DFT-PBEsol gives boron antimonide (F-43m, cubic) a calculated direct band gap of 2.70 eV.
vdW-DF2 predicts that olivine-type cadmium orthogermanate has a calculated band gap of 0.8 eV. Experiment gives Cd2GeO4 (Pnma) a band gap of 3.15 eV (indirect).
DFT-r2SCAN gives LaB4 (P4/mbm) a V/N of 11 A^3/atom. In the lab, it shows a volume of 11.21 Å³/atom (diffraction).
r2SCAN+rVV10 predicts that zinc-blende GaSb (F-43m) has a longitudinal sound velocity of 4.28 km/s, a transverse sound velocity of 2.50 km/s and a θD of 268 K. In the lab, GaSb (F-43m) shows a longitudinal speed of sound of 4.3 km/s, a transverse speed of sound of 2.52 km/s and a Debye temperature of 270 K (zincblende, 80 K, calorimetric, specific heat).
revPBE+D3 gives tongbaite (chrome carbide) an isotropic shear modulus of 191 GPa, an orientation-averaged Young's modulus of 484 GPa, an isotropic Poisson's ratio of 0.267, an elastic constant C11 of 537 GPa, an elastic constant C12 of 236 GPa and an elastic constant C13 of 241 GPa. In experiments on it, the shear modulus is 182 GPa (polycrystal, ultrasonic interferometry), the Young's modulus is 386 GPa (ceramic, 298 K, self-bonded sintered compact) and the Poisson's ratio is 0.28.
revPBE gives manganese(II) tungstate (P2/c, monoclinic) an a-axis lattice constant of 4.850 Å, a cell length b of 5.899 Å, a c of 5.039 Å and an angle β between lattice vectors a and c of 91.25 deg. As measured, it has a = 4.83, b = 5.76, c = 4.998 Å (300 K, neutron powder diffraction, on the paper's own axes).
RPBE gives Li2In2GeSe6 (Cc) a V/N of 29 A^3/atom. Experimentally, it has a volume of 25.68 Å³/atom (296 K, diffraction).
PET-OMat (a learned potential that was trained on PBE), at its own relaxed structure and not DFT's predicts that C15 ZrMo2 (Fd-3m, cubic) has a heat of formation of -0.1 eV/atom. In the lab, ZrMo2 (Fd-3m) shows a formation enthalpy of -17.4 kJ/mol, or -0.06011 eV/atom (powder, high-temperature direct synthesis calorimetry).
RPBE predicts that Rb3Nb2AsSe11 (Cc, monoclinic) has a V/N of 36 A^3/atom. As measured, it has a volume of 29.12 Å³/atom (diffraction).
DFT-HSE06 gives chalcopyrite CdGeAs2 (I-42d) a V/N of 25 A^3/atom.
vdW-DF2 gives FeB-type lanthanum monosilicide (Pnma, orthorhombic) a V/N of 28 A^3/atom. When LaSi (Pnma) is measured, the volume is 25.16 Å³/atom (diffraction).
SCAN gives AlN (F-43m) (remark: without LO-TO splitting) a highest phonon wavenumber at q = 0 (without LO–TO splitting) of 670 1/cm. Measurements on AlN (F-43m) find a highest zone-centre phonon of 646 cm⁻¹ (film, infrared spectroscopic ellipsometry).